Computed values

- CoNiBr4, two-dimensional structure: WC vacuum work function 5.7 eV
- Sb3AlAs4 (space group Pmm2): DFT (PBEsol) density of states within about 0.2 eV of the Fermi energy 0.209 states/eV per atom
- C54 TiGe2 (space group Fddd), +1.5% uniaxial strain along [010]: DFT (PBEsol) maximum first-shell bond length around germanium 2.915 Å, mean transverse strain ε_trans -0.124 %
- Ruddlesden-Popper Sr2SnO4 (space group I4/mmm), -0.75% biaxial strain in the (001) plane: DFT (PBE) strain component in the direction normal to (001) 0.491 %
- cubic RuTe2, +1% biaxial strain parallel to (001): DFT (PBE) volume per atom 23 Å³/atom [expt.: unstrained RuTe2 (Pa-3): volume 21.75 Å³/atom (diffraction)]
- In2BAlN4 (space group I-4, No. 82), -2% biaxial strain parallel to (001): HSE06 hybrid DFT calculated Eg^dir 2.800 eV
- ordered CuIn0.75Al0.25O2 (space group C2/m, No. 12), -0.75% biaxial strain parallel to (001): DFT (PBEsol) volume per atom 13 Å³/atom
- LuNi2B2C (space group I4/mmm, No. 139): DFT (PBEsol) density of states within about 0.2 eV of the Fermi energy 0.494 states/eV per atom
- NiFe (space group R-3m, No. 166), +1% biaxial strain parallel to (0001): DFT (PBEsol) density of states within about 0.2 eV of the Fermi energy 0.910 states/eV per atom, avg. Fermi velocity vF 3.417 10⁵ m/s, spin polarization near the Fermi level -52.24 %, largest atomic spin magnetic moment 2.437 μB, average in-plane normal stress (+ tensile, − compressive) 4.026 GPa [expt.: unstrained NiFe (alloy, Fm-3m): ordered moment 2.6 μB (for Fe, neutron diffuse scattering)]
- ZrTi2Si2Ge (space group Cmmm, No. 65), pressure: 15 GPa: r2SCAN meta-GGA volume per atom 15 Å³/atom
- MnPtCuNi5 (space group Pmmm, No. 47): SevenNet-0 (machine-learned potential) frequency of the lowest Γ-point optical mode (negative values denote imaginary frequencies) 76.07 cm⁻¹
- TiTaNbCo9 (space group P4mm, No. 99), +1.5% biaxial strain parallel to (110): MACE-MPA-0 (machine-learned potential) energy relative to the unstrained structure 6.821 meV/atom, average in-plane normal stress (+ tensile, − compressive) 5.971 GPa
- Cs2AuMnCl6 (space group P-3m1, No. 164): DFT (PBEsol) net spin moment 0.4 μ_B/atom
- ordered Hg0.5Zn0.5Se (space group R3m, No. 160), -1% biaxial strain parallel to (0001): DFT (PBEsol) strain component in the direction normal to (0001) 0.808 %
- CsCdBr3 (space group P63/mmc, No. 194), ε_[0001] = +0.5%, uniaxial: DFT (PBEsol) (remark: without LO-TO splitting) top zone-centre optical mode 182 cm⁻¹
- InTi2N MAX phase: MACE-MPA-0 (machine-learned potential) E_f -1.1 eV atom⁻¹
- RbCuO (space group I4/mmm, No. 139), initial structure: I4/m: r2SCAN meta-GGA E_f -1.1 eV atom⁻¹
- LaYAl2O6 (space group P4/mmm, No. 123), -1.5% biaxial strain parallel to (001): MACE-MPA-0 (machine-learned potential) volume per atom 10 Å³/atom
- HfZrMo4N6 (space group R3): revPBE (remark: doubtful: it includes the strain energy of another functional's geometry) E_f -0.6 eV atom⁻¹
- Pd2TeSe3 (space group P21), +2.4% biaxial strain in the (010) plane: DFT (PBE) density of states within about 0.4 eV of the Fermi energy 0.553 states/eV per atom
- BaTiGe (space group P4/nmm, No. 129), -0.8% biaxial strain parallel to (001): r2SCAN meta-GGA density of states within about 0.2 eV of the Fermi energy 1.222 states/eV per atom, energy relative to the unstrained structure 1.216 meV/atom, average in-plane normal stress (+ tensile, − compressive) -0.656 GPa
- NiSiAs (space group F-43m, No. 216): MACE-MPA-0 (machine-learned potential) volume per atom 15 Å³/atom
- InGa3Al2N6 (space group Cm), -1.5% biaxial strain in the (001) plane: DFT (PBE) calculated VBM–CBM gap 1.6 eV
- Ba3CdF8 (space group Pm, No. 6), ε_[100] = +1.2%, uniaxial: SevenNet-l3i5 (machine-learned potential) energy relative to the unstrained structure 0.442 meV/atom, σ_uniaxial (tensile > 0) 0.654 GPa